Calculated properties

formula & space group & system & functional & remark & result & lab value \\
\hline
Sr2NH & R-3m & - & PBEsol on HSE06 bands + SOC & - & μ$_n$ (directional avg., T = 300 K) 64.07 cm² V⁻¹ s⁻¹; mobility of electrons within the basal plane at room temperature 66.41 cm² V⁻¹ s⁻¹; 300 K electron mobility along the crystallographic c-axis 59.38 cm² V⁻¹ s⁻¹ & - \\
anatase-type tin(IV) oxide & - & - & PBEsol on HSE06 bands + SOC & - & μ$_n$ (directional avg., T = 300 K) 310.1 cm² V⁻¹ s⁻¹; mobility of electrons within the basal plane at room temperature 281.5 cm² V⁻¹ s⁻¹; 300 K electron mobility along the crystallographic c-axis 367.4 cm² V⁻¹ s⁻¹ & SnO2 (P42/mnm): electron mobility = 240 cm²/(V s) (approximate); SnO2 (phase not stated): electron mobility = 240 cm²/(V s) (single crystal, 300 K, typical single-crystal value); SnO2 (rutile, P42/mnm): electron mobility = 240 cm²/(V s) (highest reported, undoped) \\
NaCl-type strontium monoselenide & - & - & PBEsol on HSE06 bands + SOC & - & μ$_n$ (directional avg., T = 300 K) 53.58 cm² V⁻¹ s⁻¹ & - \\
3C-carborundum & F$\bar{4}$3m, #216 & - & PBEsol on HSE06 bands + SOC & - & μ$_n$ (directional avg., T = 300 K) 2033 cm² V⁻¹ s⁻¹; p-type carrier mobility at room temperature (orientational average) 167.6 cm² V⁻¹ s⁻¹ & electron mobility = 1000 cm²/(V s) (3C, 300 K, Hall mobility), hole mobility = 0.005 m²/(V s), or 50 cm²/(V s) (3C, 300 K, undoped) \\
KInS2 & R-3m & - & PBEsol on HSE06 bands + SOC & - & μ$_n$ (directional avg., T = 300 K) 150.3 cm² V⁻¹ s⁻¹; mobility of electrons within the basal plane at room temperature 162.8 cm² V⁻¹ s⁻¹; 300 K electron mobility along the crystallographic c-axis 125.4 cm² V⁻¹ s⁻¹ & - \\
Al2InN3 & P-3m1 & - & PBEsol on HSE06 bands + SOC & - & μ$_n$ (directional avg., T = 300 K) 474.1 cm² V⁻¹ s⁻¹; mobility of electrons within the basal plane at room temperature 452.6 cm² V⁻¹ s⁻¹; 300 K electron mobility along the crystallographic c-axis 517.0 cm² V⁻¹ s⁻¹; p-type carrier mobility at room temperature (orientational average) 45.26 cm² V⁻¹ s⁻¹; in-plane (ab) hole mobility at room temperature 29.55 cm² V⁻¹ s⁻¹; 300 K hole mobility along the crystallographic c axis 76.68 cm² V⁻¹ s⁻¹ & - \\
NiAs-type magnesium selenide & - & - & PBEsol on HSE06 bands + SOC & - & μ$_n$ (directional avg., T = 300 K) 123.3 cm² V⁻¹ s⁻¹; mobility of electrons within the basal plane at room temperature 113.5 cm² V⁻¹ s⁻¹; 300 K electron mobility along the crystallographic c-axis 142.9 cm² V⁻¹ s⁻¹; p-type carrier mobility at room temperature (orientational average) 21.30 cm² V⁻¹ s⁻¹; in-plane (ab) hole mobility at room temperature 26.58 cm² V⁻¹ s⁻¹; 300 K hole mobility along the crystallographic c axis 10.72 cm² V⁻¹ s⁻¹ & - \\
ZnSiN2 & P3m1 & - & PBEsol on HSE06 bands + SOC & - & μ$_n$ (directional avg., T = 300 K) 457.2 cm² V⁻¹ s⁻¹; mobility of electrons within the basal plane at room temperature 485.2 cm² V⁻¹ s⁻¹; 300 K electron mobility along the crystallographic c-axis 401.0 cm² V⁻¹ s⁻¹; electron mobility μ$_n$ (avg. in strained plane, T = 300 K) 443.1 cm² V⁻¹ s⁻¹; electron mobility μ$_e$ normal to the strain plane at room temperature 485.2 cm² V⁻¹ s⁻¹; p-type carrier mobility at room temperature (orientational average) 28.85 cm² V⁻¹ s⁻¹ & - \\
potassium yttrium sulfide KYS$_2$ & R$\bar{3}$m, #166 & +0.75% isotropic strain within the (0001) plane & PBEsol on HSE06 bands + SOC & - & μ$_n$ (directional avg., T = 300 K) 33.77 cm² V⁻¹ s⁻¹; electron mobility μ$_n$ (avg. in strained plane, T = 300 K) 36.94 cm² V⁻¹ s⁻¹; electron mobility μ$_e$ normal to the strain plane at room temperature 27.41 cm² V⁻¹ s⁻¹ & - \\
ordered In$_{0.5}$Al$_{0.5}$P & P3m1, #156 & -3% isotropic strain within the (0001) plane & PBEsol on HSE06 bands + SOC & - & μ$_n$ (directional avg., T = 300 K) 187.5 cm² V⁻¹ s⁻¹; electron mobility μ$_n$ (avg. in strained plane, T = 300 K) 170.2 cm² V⁻¹ s⁻¹; electron mobility μ$_e$ normal to the strain plane at room temperature 222.2 cm² V⁻¹ s⁻¹; p-type carrier mobility at room temperature (orientational average) 172.2 cm² V⁻¹ s⁻¹; 300 K average hole mobility in the plane of the applied strain 220.2 cm² V⁻¹ s⁻¹; μ$_h$ (300 K, perpendicular to the strained plane) 76.00 cm² V⁻¹ s⁻¹ & In0.5Al0.5P (alloy, F-43m): electron mobility = 400 cm²/(V s) (1e+17 carriers per cm³, 300 K, n-type, Se-doped) \\
ordered Ga$_{0.5}$Al$_{0.5}$N & R3m, #160 & -0.5% strain applied along the [1$\bar{1}$00] axis & PBEsol on HSE06 bands + SOC & - & μ$_n$ (directional avg., T = 300 K) 1348 cm² V⁻¹ s⁻¹; electron mobility along the stress direction at room temperature 1293 cm² V⁻¹ s⁻¹; average electron mobility perpendicular to the stress at room temperature 1376 cm² V⁻¹ s⁻¹; p-type carrier mobility at room temperature (orientational average) 70.27 cm² V⁻¹ s⁻¹; hole mobility along the stress direction at room temperature 131.6 cm² V⁻¹ s⁻¹; average hole mobility perpendicular to the stress at room temperature 39.62 cm² V⁻¹ s⁻¹ & Ga0.5Al0.5N (alloy, P63mc): electron mobility = 33.6 cm²/(V s) (film, doped, 1.4e+18 carriers per cm³, 295 K, Hall mobility, van der Pauw Hall effect); Ga0.5Al0.5N (alloy, wurtzite, P63mc): hole mobility = 2.7 cm²/(V s) (film, 2.2e+17 carriers per cm³, p-type, Mg-doped, on AlN/sapphire template) \\
ordered Sc$_{0.5}$Al$_{0.5}$N & R$\bar{3}$m, #166 & - & PBEsol on HSE06 bands + SOC & - & μ$_n$ (directional avg., T = 300 K) 516.6 cm² V⁻¹ s⁻¹; mobility of electrons within the basal plane at room temperature 504.3 cm² V⁻¹ s⁻¹; 300 K electron mobility along the crystallographic c-axis 541.3 cm² V⁻¹ s⁻¹; p-type carrier mobility at room temperature (orientational average) 326.3 cm² V⁻¹ s⁻¹; in-plane (ab) hole mobility at room temperature 179.7 cm² V⁻¹ s⁻¹; 300 K hole mobility along the crystallographic c axis 619.4 cm² V⁻¹ s⁻¹ & - \\
CuAu-ordered Ga$_{0.5}$Al$_{0.5}$As & P$\bar{4}$m2, #115 & +0.8% strain applied along the [001] axis & PBEsol on HSE06 bands + SOC & - & μ$_n$ (directional avg., T = 300 K) 1379 cm² V⁻¹ s⁻¹; electron mobility along the stress direction at room temperature 1508 cm² V⁻¹ s⁻¹; average electron mobility perpendicular to the stress at room temperature 1315 cm² V⁻¹ s⁻¹; p-type carrier mobility at room temperature (orientational average) 254.6 cm² V⁻¹ s⁻¹; hole mobility along the stress direction at room temperature 229.9 cm² V⁻¹ s⁻¹; average hole mobility perpendicular to the stress at room temperature 267.0 cm² V⁻¹ s⁻¹ & - \\
antifluorite dipotassium selenide & Fm$\bar{3}$m, #225 & at p = 3 GPa & PBEsol on HSE06 bands + SOC & - & μ$_n$ (directional avg., T = 300 K) 74.47 cm² V⁻¹ s⁻¹ & - \\
rock-salt BaTe & Fm-3m & +1.5% uniaxial strain along [110] & PBEsol on HSE06 bands + SOC & doubtful & μ$_n$ (directional avg., T = 300 K) 55.45 cm² V⁻¹ s⁻¹; electron mobility along the stress direction at room temperature 55.23 cm² V⁻¹ s⁻¹; average electron mobility perpendicular to the stress at room temperature 55.56 cm² V⁻¹ s⁻¹; p-type carrier mobility at room temperature (orientational average) 40.02 cm² V⁻¹ s⁻¹; hole mobility along the stress direction at room temperature 36.15 cm² V⁻¹ s⁻¹; average hole mobility perpendicular to the stress at room temperature 41.95 cm² V⁻¹ s⁻¹ & - \\
zinc-blende CdTe & F-43m & - & PBEsol on HSE06 bands + SOC & - & μ$_n$ (directional avg., T = 300 K) 1289 cm² V⁻¹ s⁻¹; electron mobility μ$_n$ (avg. in strained plane, T = 300 K) 1289 cm² V⁻¹ s⁻¹; electron mobility μ$_e$ normal to the strain plane at room temperature 1289 cm² V⁻¹ s⁻¹; p-type carrier mobility at room temperature (orientational average) 102.3 cm² V⁻¹ s⁻¹; 300 K average hole mobility in the plane of the applied strain 102.3 cm² V⁻¹ s⁻¹; μ$_h$ (300 K, perpendicular to the strained plane) 102.3 cm² V⁻¹ s⁻¹ & electron mobility = 1050 cm²/(V s) (300 K, low field), hole mobility = 100 cm²/(V s) (zinc blende, approximate) \\
α-alane (aluminum trihydride) & - & -1% isotropic strain within the (10$\bar{1}$0) plane & PBEsol on HSE06 bands + SOC & - & μ$_n$ (directional avg., T = 300 K) 612.6 cm² V⁻¹ s⁻¹; electron mobility μ$_n$ (avg. in strained plane, T = 300 K) 703.8 cm² V⁻¹ s⁻¹; electron mobility μ$_e$ normal to the strain plane at room temperature 430.3 cm² V⁻¹ s⁻¹; p-type carrier mobility at room temperature (orientational average) 19.48 cm² V⁻¹ s⁻¹; 300 K average hole mobility in the plane of the applied strain 23.56 cm² V⁻¹ s⁻¹; μ$_h$ (300 K, perpendicular to the strained plane) 11.34 cm² V⁻¹ s⁻¹ & - \\
NaCl-type strontium monotelluride & - & - & PBEsol on HSE06 bands + SOC & - & μ$_n$ (directional avg., T = 300 K) 70.03 cm² V⁻¹ s⁻¹; p-type carrier mobility at room temperature (orientational average) 52.67 cm² V⁻¹ s⁻¹ & - \\
indium mononitride & - & +2.4% strain applied along the [11$\bar{2}$0] axis & PBEsol on HSE06 bands + SOC & - & μ$_n$ (directional avg., T = 300 K) 4917 cm² V⁻¹ s⁻¹; electron mobility along the stress direction at room temperature 5028 cm² V⁻¹ s⁻¹; average electron mobility perpendicular to the stress at room temperature 4862 cm² V⁻¹ s⁻¹; p-type carrier mobility at room temperature (orientational average) 81.53 cm² V⁻¹ s⁻¹; average hole mobility perpendicular to the stress at room temperature 97.34 cm² V⁻¹ s⁻¹ & unstrained InN (wurtzite, P63mc): electron mobility = 3200 cm²/(V s), hole mobility = 30 cm²/(V s) (300 K) \\
indium monophosphide & - & at p = 2 GPa & PBEsol on HSE06 bands + SOC & - & μ$_n$ (directional avg., T = 300 K) 3402 cm² V⁻¹ s⁻¹; p-type carrier mobility at room temperature (orientational average) 184.7 cm² V⁻¹ s⁻¹ & InP (F-43m) at ambient pressure: electron mobility = 4600 cm²/(V s) (295 K), hole mobility = 155 cm²/(V s) \\
aluminium antimonide & - & -1.5% strain applied along the [110] axis & PBEsol on HSE06 bands + SOC & - & μ$_n$ (directional avg., T = 300 K) 385.4 cm² V⁻¹ s⁻¹; electron mobility along the stress direction at room temperature 312.0 cm² V⁻¹ s⁻¹; average electron mobility perpendicular to the stress at room temperature 422.1 cm² V⁻¹ s⁻¹; p-type carrier mobility at room temperature (orientational average) 861.9 cm² V⁻¹ s⁻¹; hole mobility along the stress direction at room temperature 1566 cm² V⁻¹ s⁻¹; average hole mobility perpendicular to the stress at room temperature 509.9 cm² V⁻¹ s⁻¹ & unstrained AlSb (cubic, F-43m): electron mobility = 200 cm²/(V s) (300 K); unstrained AlSb (zincblende, F-43m): hole mobility = 0.04 m²/(V s) (298 K) \\
zinc-blende GaSb & F-43m & -1% biaxial strain in the (110) plane & PBEsol on HSE06 bands + SOC & - & μ$_n$ (directional avg., T = 300 K) 3315 cm² V⁻¹ s⁻¹; electron mobility μ$_n$ (avg. in strained plane, T = 300 K) 3014 cm² V⁻¹ s⁻¹; electron mobility μ$_e$ normal to the strain plane at room temperature 3919 cm² V⁻¹ s⁻¹; p-type carrier mobility at room temperature (orientational average) 1872 cm² V⁻¹ s⁻¹; 300 K average hole mobility in the plane of the applied strain 2400 cm² V⁻¹ s⁻¹; μ$_h$ (300 K, perpendicular to the strained plane) 816.4 cm² V⁻¹ s⁻¹ & unstrained GaSb (cubic, F-43m): electron mobility = 5000 cm²/(V s) (300 K); unstrained GaSb (zincblende, F-43m): hole mobility = 1000 cm²/(V s) (300 K, intrinsic) \\
3R-silver indium oxide & - & +4.5% isotropic strain within the (0001) plane & PBEsol on HSE06 bands + SOC & - & μ$_n$ (directional avg., T = 300 K) 254.9 cm² V⁻¹ s⁻¹; electron mobility μ$_n$ (avg. in strained plane, T = 300 K) 245.2 cm² V⁻¹ s⁻¹; electron mobility μ$_e$ normal to the strain plane at room temperature 274.4 cm² V⁻¹ s⁻¹ & AgInO2 (delafossite, R-3m): electron mobility = 1.4 cm²/(V s) (film, 3.3e+20 carriers per cm³, 298 K, Hall mobility, n-type, Sn doped) \\
2H-SnS2 & P-3m1 & -1% biaxial strain in the (0001) plane & PBEsol on HSE06 bands + SOC & - & μ$_n$ (directional avg., T = 300 K) 73.74 cm² V⁻¹ s⁻¹; electron mobility μ$_n$ (avg. in strained plane, T = 300 K) 80.20 cm² V⁻¹ s⁻¹; electron mobility μ$_e$ normal to the strain plane at room temperature 60.80 cm² V⁻¹ s⁻¹; p-type carrier mobility at room temperature (orientational average) 12.29 cm² V⁻¹ s⁻¹; 300 K average hole mobility in the plane of the applied strain 7.510 cm² V⁻¹ s⁻¹; μ$_h$ (300 K, perpendicular to the strained plane) 21.84 cm² V⁻¹ s⁻¹ & unstrained SnS2 (P-3m1): electron mobility = 50 cm²/(V s) (single crystal) \\
BN & F-43m & at 4 GPa & PBEsol on HSE06 bands + SOC & - & μ$_n$ (directional avg., T = 300 K) 1234 cm² V⁻¹ s⁻¹; p-type carrier mobility at room temperature (orientational average) 370.2 cm² V⁻¹ s⁻¹ & BN (cubic, F-43m): hole mobility = 500 cm²/(V s) (300 K, p-type, acceptor concentration 5e18 cm-3); BN (cubic, F-43m) at ambient pressure: electron mobility = 200 cm²/(V s) (300 K) \\
ordered In$_{0.5}$Ga$_{0.5}$N & P$\bar{4}$m2, #115 & -1% isotropic strain within the (110) plane & PBEsol on HSE06 bands + SOC & - & μ$_n$ (directional avg., T = 300 K) 2715 cm² V⁻¹ s⁻¹; electron mobility μ$_n$ (avg. in strained plane, T = 300 K) 2692 cm² V⁻¹ s⁻¹; electron mobility μ$_e$ normal to the strain plane at room temperature 2762 cm² V⁻¹ s⁻¹; p-type carrier mobility at room temperature (orientational average) 162.4 cm² V⁻¹ s⁻¹; 300 K average hole mobility in the plane of the applied strain 183.1 cm² V⁻¹ s⁻¹; μ$_h$ (300 K, perpendicular to the strained plane) 120.9 cm² V⁻¹ s⁻¹ & - \\
ordered Sn$_{0.5}$Ge$_{0.5}$O$_2$ & Cmmm, #65 & - & PBEsol on HSE06 bands + SOC & - & μ$_n$ (directional avg., T = 300 K) 382.3 cm² V⁻¹ s⁻¹ & - \\
ordered Mg$_{0.5}$Zn$_{0.5}$O & P4/mmm, #123 & sheared by +3% between the [001] and [100] axes & PBEsol on HSE06 bands + SOC & - & μ$_n$ (directional avg., T = 300 K) 315.8 cm² V⁻¹ s⁻¹ & - \\
TiSiC$_2$ & R3m, #160 & - & PBEsol on HSE06 bands + SOC & - & μ$_n$ (directional avg., T = 300 K) 63.89 cm² V⁻¹ s⁻¹; mobility of electrons within the basal plane at room temperature 67.20 cm² V⁻¹ s⁻¹; 300 K electron mobility along the crystallographic c-axis 57.26 cm² V⁻¹ s⁻¹; p-type carrier mobility at room temperature (orientational average) 45.69 cm² V⁻¹ s⁻¹; in-plane (ab) hole mobility at room temperature 30.45 cm² V⁻¹ s⁻¹; 300 K hole mobility along the crystallographic c axis 76.16 cm² V⁻¹ s⁻¹ & - \\
B3 zinc monoxide & - & -2% isotropic strain within the (001) plane & PBEsol on HSE06 bands + SOC & - & μ$_n$ (directional avg., T = 300 K) 299.0 cm² V⁻¹ s⁻¹; electron mobility μ$_n$ (avg. in strained plane, T = 300 K) 297.8 cm² V⁻¹ s⁻¹; electron mobility μ$_e$ normal to the strain plane at room temperature 301.4 cm² V⁻¹ s⁻¹ & unstrained ZnO (wurtzite, P63mc): electron mobility = 200 cm²/(V s) (bulk) \\
scandium indium nitride Sc$_2$InN$_3$ & I4/mmm, #139 & +2.4% strain applied along the [001] axis & PBEsol on HSE06 bands + SOC & - & μ$_n$ (directional avg., T = 300 K) 275.9 cm² V⁻¹ s⁻¹; electron mobility along the stress direction at room temperature 0.119 cm² V⁻¹ s⁻¹; average electron mobility perpendicular to the stress at room temperature 413.7 cm² V⁻¹ s⁻¹; p-type carrier mobility at room temperature (orientational average) 140.9 cm² V⁻¹ s⁻¹; hole mobility along the stress direction at room temperature 0.529 cm² V⁻¹ s⁻¹; average hole mobility perpendicular to the stress at room temperature 211.0 cm² V⁻¹ s⁻¹ & - \\
CaAlSiH & P3m1, #156 & - & PBEsol on HSE06 bands + SOC & doubtful & μ$_n$ (directional avg., T = 300 K) 160.4 cm² V⁻¹ s⁻¹; mobility of electrons within the basal plane at room temperature 217.8 cm² V⁻¹ s⁻¹; 300 K electron mobility along the crystallographic c-axis 45.46 cm² V⁻¹ s⁻¹; electron mobility μ$_n$ (avg. in strained plane, T = 300 K) 217.8 cm² V⁻¹ s⁻¹; electron mobility μ$_e$ normal to the strain plane at room temperature 45.46 cm² V⁻¹ s⁻¹ & - \\